DFT results

MnAl (C2/m)
functional: r²SCAN
volume: 14 Å³ per atom

rhombohedral FeTcTi2 (R-3m)
functional: r²SCAN
volume: 14 Å³ per atom

orthorhombic BaSc2Se4 (Cmcm)
functional: r²SCAN+rVV10
volume: 26 Å³ per atom

trigonal CSeTa2 (P-3m1)
functional: r²SCAN
volume: 16 Å³ per atom

ZnAs2O4 (P21/c)
functional: r²SCAN
volume: 15 Å³ per atom
expt.: volume 14.33 Å³/atom (diffraction)

tetragonal CaSnTe2 (P4/nmm)
functional: r²SCAN+rVV10
volume: 32 Å³ per atom

TlY3O6 (Ia-3)
functional: HSE
volume: 15 Å³ per atom

trigonal C4N2ScTi5 (P-3m1)
functional: r²SCAN
volume: 10 Å³ per atom

Ti3W3Re3Pd (P4/mmm)
functional: r²SCAN
volume: 15 Å³ per atom

tetragonal BiCuOSe (P4/nmm)
functional: r²SCAN
volume: 17 Å³ per atom

tetragonal O3W (P4/ncc)
functional: r²SCAN
volume: 14 Å³ per atom
expt.: volume 13.74 Å³/atom (diffraction)

tetragonal O8SnZr3 (P-4m2)
functional: r²SCAN
volume: 14 Å³ per atom